{"formula": "Sr2HfMnO6", "sg": "P4/mmm", "case": "+1.5% uniaxial strain along [100]", "xc": "DFT (PBE)", "remark": "not the ground state", "magnetic moment per atom [μ_B/atom]": 0.3}
{"formula": "ordered PbS0.5Se0.5", "sg": "P4/nmm", "case": "ε_biax = +1.5% in the (001) plane, all other strains zero", "xc": "DFT (PBEsol)", "remark": "doubtful: the gap is so narrow that the bands may be inverted", "mh* (harmonic average over directions) [mₑ]": 0.115}
{"formula": "NiPtAg6Cu8", "sg": "Pm", "case": "-2.4% biaxial strain in the (010) plane", "xc": "DFT (PBEsol)", "longest center-to-vertex distance in the Pt coordination polyhedron [angstrom]": 2.783, "relative change in the (010) interplanar spacing [%]": 2.847}
{"formula": "Ge2Si", "sg": "C2/m", "case": "+1% biaxial strain in the (001) plane, other dimensions held", "xc": "DFT (PBEsol)", "remark": "without LO-TO splitting", "highest optical phonon frequency at Γ [cm⁻¹]": 448}
{"formula": "CrVP8", "sg": "C2", "xc": "PET-OMat-S (machine-learned potential)", "remark": "without LO-TO splitting", "highest optical phonon frequency at Γ [cm⁻¹]": 482}
{"formula": "VO2(R)", "case": "uniaxial strain ε = +1% along [100]", "xc": "PET-OMat-S (machine-learned potential)", "V/N [Å³/atom]": 10, "experiment": "unstrained VO2 (P42/mnm): volume = 9.77 Å³/atom (diffraction)"}
{"formula": "WSnSe4", "sg": "P-6m2", "xc": "PBE+D3(BJ)", "V/N [Å³/atom]": 22}
{"formula": "TaLaO4", "sg": "P-4m2", "xc": "GW (G0W0@PBE)", "calculated electronic band gap [eV]": 3.3}
{"formula": "IrTiSr2S6", "sg": "I4/m", "xc": "LAK", "remark": "doubtful: it includes the strain energy of another functional's geometry", "formation energy from the elements [eV/atom]": -1.4}
{"formula": "LaScAl2O6", "sg": "I-42m", "xc": "DFT (PBEsol)", "remark": "without LO-TO splitting", "highest optical phonon frequency at Γ [cm⁻¹]": 763}
{"formula": "FeO", "sg": "P4_2/mmc", "case": "using the CuO cell parameters", "xc": "DFT (PBE)", "mean NN distance [angstrom]": 1.957, "mean Fe-site bond distance (CN = 4) [angstrom]": 1.957}
{"formula": "CuLi2Br3", "sg": "P-3m1", "xc": "DFT (PBEsol)", "total (electronic + ionic) dielectric constant": 22}